DFT results

crystal & space group & functional & remark & result & measured \\
\hline
PbSn & F-43m & PBEsol+SOC & - & density of states N(E) averaged over approximately E$_{F}$ ± 0.2 eV 0.183 states/eV per atom; mean Fermi velocity ⟨v$_{F}$⟩ 7.522 10⁵ m/s & - \\
Hf1 Nb1 O6 Pb2 & P4/mmm & DFT-LDA & - & density of states N(E) averaged over approximately E$_{F}$ ± 0.2 eV 0.355 states/eV per atom & - \\
ordered Hf$_{0.5}$Ti$_{0.5}$Se$_{2}$ & P$\bar{3}$m1 & rev-vdW-DF2 & - & density of states N(E) averaged over approximately E$_{F}$ ± 0.2 eV 0.215 states/eV per atom & - \\
B2 ZrRu & - & rSCAN & - & density of states N(E) averaged over approximately E$_{F}$ ± 0.2 eV 0.277 states/eV per atom; mean Fermi velocity ⟨v$_{F}$⟩ 7.141 10⁵ m/s & - \\
C2 Ge2 Hf1 Si3 & Pm & r2SCAN meta-GGA & - & density of states N(E) averaged over approximately E$_{F}$ ± 0.2 eV 0.240 states/eV per atom & - \\
Al1 Ge1 Pr1 & I4$_{1}$md & DFT-LDA & - & density of states N(E) averaged over approximately E$_{F}$ ± 0.2 eV 4.045 states/eV per atom; spin polarization near E$_{F}$ 91.18 %; largest single-site spin moment (m$_{max}$) 1.958 μ_B & ordered moment = 2.29 μB (for Pr, at 1.6 K, by neutron diffraction, on a powder) \\
Au1 Br1 Cl1 In1 & Amm2 & r²SCAN+rVV10 & doubtful & density of states N(E) averaged over approximately E$_{F}$ ± 0.2 eV 0.045 states/eV per atom & - \\
N3 V2 Zr1 & Immm & DFT (PBEsol) & - & density of states N(E) averaged over approximately E$_{F}$ ± 0.2 eV 0.714 states/eV per atom & - \\